First-principles data

Within DFT-r2SCAN, Tl6PoO12 [No. 148] is found to have an imaginary dielectric function ε2 (interband only) at 0.5 eV of 1.6, an imaginary dielectric function ε2 (interband only) at 0.75 eV of 1.0, an imaginary dielectric function ε2 (interband only) at 1 eV of 1.3, an imaginary dielectric function ε2 (interband only) at 1.25 eV of 2.2, an imaginary dielectric function ε2 (interband only) at 1.5 eV of 2.5 and an imaginary dielectric function ε2 (interband only) at 2 eV of 2.7.

Within DFT-r2SCAN, WV14Nb [No. 65] is found to have a zz component of the Nb electric-field-gradient tensor in its principal axis system of -2.79 ×10²¹ V/m², an EFG asymmetry (Nb) of 0.15, a magnitude of CQ(Nb) of 21.6 MHz, a frequency of the uppermost Nb NQR line of 3.58 MHz, a zz component of the W electric-field-gradient tensor in its principal axis system of 2.83 ×10²¹ V/m² and an EFG asymmetry (W) of 0.35.

YbPtO3 [Cmcm] was studied in DFT-r2SCAN, where its mean Yb Bader volume equals 12.1 Å^3, its mean Pt Bader volume equals 13.5 Å^3 and its mean O Bader volume equals 10.8 Å^3.

Within DFT-r2SCAN, IrHfGe [No. 189] is found to have a mean Hf Bader volume of 13.3 Å^3, a mean Ir Bader volume of 20.4 Å^3 and a mean Ge Bader volume of 15.4 Å^3.

Within r²SCAN shifted to the HSE06 gap, Pd2TlS3 [No. 166] is found to have a refractive index for 589 nm light polarised normal to the c axis of 5.38 and an index of refraction along c at a wavelength of 589 nm of 4.76.

Within DFT-r2SCAN, Al2CuO4 [No. 227] is found to have an avg. spin mag. moment per Cu (own + induced) of 0.99 μ_B.

Within r²SCAN + SOC, 2H-WS2 [No. 194] is found to have a bandgap (r2SCAN, SOC included) of 1.10 eV. As measured, it has a band gap of 1.4 eV (layered van der Waals crystal, 300 K, ionic liquid-gated ambipolar transistor transfer curves).

In3Rb2 [No. 139] was studied in DFT-r2SCAN, where its Pugh's ratio B/G equals 1.56, its speed of longitudinal sound waves equals 2.82 km s⁻¹, its shear sound velocity equals 1.66 km s⁻¹, its average acoustic velocity equals 1.84 km s⁻¹, its Debye temperature TD equals 163 K and its minimum lattice contribution to the thermal conductivity equals 0.30 W/m-K.

PtSrCl6 [No. 15] was studied in r²SCAN+rVV10, where its calculated direct band gap with SOC equals 2.02 eV.

BaZn2Sn2 [P4/nmm] was studied in DFT-r2SCAN, where its Sn 5p electron count per atom (filled states) equals 3.7 and its Sn 5p-band center vs. EF (occupied states) equals -2.55 eV.

Within DFT-r2SCAN, HfCaLi2F8 [No. 82] is found to have a zz component of the Ca electric-field-gradient tensor in its principal axis system of -0.74 ×10²¹ V/m², an EFG asymmetry (Ca) of 0.00, a magnitude of CQ(Ca) of 0.732 MHz, a frequency of the uppermost Ca NQR line of 0.157 MHz, a zz component of the Hf electric-field-gradient tensor in its principal axis system of -5.03 ×10²¹ V/m² and an EFG asymmetry (Hf) of 0.00.

Within DFT-r2SCAN, PtPd2Co2 [No. 71] is found to have an imaginary dielectric function ε2 (interband only) at 0.5 eV of 71, an imaginary dielectric function ε2 (interband only) at 0.75 eV of 55, an imaginary dielectric function ε2 (interband only) at 1 eV of 43, an imaginary dielectric function ε2 (interband only) at 1.25 eV of 42, an imaginary dielectric function ε2 (interband only) at 1.5 eV of 38 and an imaginary dielectric function ε2 (interband only) at 2 eV of 23.